Calculated properties

Crystal & Symmetry & System & Method & Remark & Result & expt. \\
\hline
SnTe5 & P2/m & (100) surface, 21.9 Å film & optB86b-vdW & doubtful: it includes the strain energy of another functional's geometry & surface energy 0.43 J/m² & - \\
Fe2N & P-31m & Al substituting for Fe, 5.56% Al & SCAN & - & density of states within about 0.4 eV of the Fermi level 0.801 states/eV per atom; spin polarisation near the Fermi level -29.31 %; net spin moment of the cell 34.47 μB; largest spin moment on one atom 2.252 μB & - \\
CaZnGe2N4 & I-4 & - & MACE-MPA-0 (machine-learned potential) & - & formation energy -0.41 eV per atom & - \\
BaSn2Te3 & P-3m1 & - & DFT (PBEsol) & - & elastic Debye temperature 198.2 K & - \\
ScTlGeBr6 & P312 & In substituting for Tl, 1 in 6 & DFT (r2SCAN) & - & lattice constant a 7.083 Å; lattice constant c 7.147 Å; mean distance from the doped site to its 6 nearest neighbours 3.288 Å; change in volume per atom -0.246 % & - \\
N12Nb5Ta3 & Pm & - & hybrid DFT (HSE06) & - & computed band gap 0.00 eV & - \\
rubidium hexafluorobismuthate (RbBiF6) & R-3 & - & r2SCAN+SOC & - & volume 16.7 Å³ per atom & volume 16.93 Å³/atom (diffraction) \\
Ba6Ni5O15 & R32 & Y substituting for Ba (8-fold site), 1 in 6 & hybrid DFT (HSE06) & - & computed widest gap near the Fermi level 2.547 eV; computed gap between filled and empty levels 2.547 eV; net spin moment of the cell 5 μB; largest spin moment on one atom 1.947 μB & - \\